Computed values

Compound; Symmetry; Case; Theory; Remark; Result; experiment
Cd3S2Te; Cm; -; HISS+SOC; -; "calculated widest gap near the Fermi level 1.786 eV; calculated gap between filled and empty levels 1.786 eV"; -
AuNb (110) surface; P4/mmm; thickness t = 12.0 Å; r²SCAN; -; work function 4.28 eV; -
Ti3Ni; -; (001) film, about 8 Å thick, with Pt for the outermost Ni; GGA-PBEsol; -; "density of states within about 0.2 eV of the Fermi level 1.444 states/eV per atom; spin polarisation near the Fermi level 1.69 %; largest spin moment on one atom 0.097 μB"; -
beta1-trinickel silicide; -; -; HSE; -; density of states within about 0.4 eV of the Fermi level 0.413 states/eV per atom; -
Nb4ZnSnC2; P-6m2; (11-20) surface, 7.9 Å film; N12; -; density of states within about 0.2 eV of the Fermi level 0.697 states/eV per atom; -
Te3As4; C2/m; neutral As vacancy (site 3 of 4), 42-atom cell, As-rich; PET-OMAD-S (machine-learned potential); doubtful: it includes the strain energy of another functional's geometry; formation energy 1.32 eV; -
CoSc2P; Amm2; -; SevenNet-0 (machine-learned potential); -; "shear modulus (Hill average) 28.96 GPa; Young's modulus (Hill average) 78.97 GPa; Poisson's ratio (Hill average) 0.363; longitudinal speed of sound in a polycrystal 5.492 km/s; transverse speed of sound in a polycrystal 2.544 km/s; elastic Debye temperature 333.9 K"; -
IrW; -; (110)-oriented slab, film thickness ~8 Å, {100}-oriented with respect to the parent cubic axes, Co in place of the outermost Ir; mBEEF; -; magnetic moment 0.34 μB/atom; -
MnUBa2S4O2; I4/mmm; -; GGA-PBEsol; -; volume 21.3 Å³/atom; -
TaHfSe; P4/nmm; neutral Se self-interstitial (Se_i), simulation box of 24 atoms; TM; -; density of states within about 0.4 eV of the Fermi level 0.350 states/eV per atom; -
SnSc2N; P63/mmc; -; r2SCAN+SOC; -; density of states within about 0.2 eV of the Fermi level 0.303 states/eV per atom; -
MnTe2 (manganese ditelluride); Pa-3; -; BLYP; -; "density of states within about 0.4 eV of the Fermi level 0.818 states/eV per atom; spin polarisation near the Fermi level -71.29 %; largest spin moment on one atom 1.286 μB"; ordered moment 4.28 μB (for Mn, at 4 K)
AgGaTe2 (silver gallium ditelluride); I-42d; Re replacing Ga (Re_Ga), 1 in every 8 substituted; HSE; doubtful: it includes the strain energy of another functional's geometry; substitution energy 3.48 eV; -
K2NaZnF6; Fm-3m; (110) surface, 8.8 Å film; LDA; -; work function 7.88 eV; -
TiHfSi (010) surface; Pnma; thickness t = 5.5 Å; r²SCAN; -; "mean distance to the nearest neighbour 2.618 Å; distance between the film's outermost nuclei 3.860 Å; shortest distance between two atoms 2.580 Å"; -
MgAg8In2; C2/m; -; r²SCAN; -; volume 18.2 Å³/atom; -
CsNiI3; P63/mmc; (10-10) surface, 20.5 Å film; MS-PBEl; not the ground state; ionization potential 4.70 eV; -
VB3; R-3m; neutral vanadium vacancy (Vac_V), simulation box of 32 atoms; r²SCAN; -; "mean outward shift of the defect site's first shell of neighbours -0.004 Å; largest shift of a host atom 0.055 Å"; -
PdAg2Y3Si2Ge; Amm2; -; MS-B86bl; -; density of states within about 0.4 eV of the Fermi level 0.373 states/eV per atom; -
NiCo2TiSi2; P21/m; -; MACE-MPA-0 (machine-learned potential); -; volume 12.0 Å³/atom; -
FePSe (001) surface; P21/c; thickness t = 10.6 Å; GGA-PBEsol; -; ionization potential 5.13 eV; -
Pt3Co4 (001) surface; I4/mmm; thickness t = 12.5 Å; r2SCAN+rVV10; -; work function 5.58 eV; -
SnCu2Pd2 (001) surface; C2/m; thickness t = 13.6 Å; r²SCAN; -; surface energy 1.58 J/m2; -
AuPd2La; Pmma; -; GGA-PBEsol; -; formation energy -0.73 eV/atom; -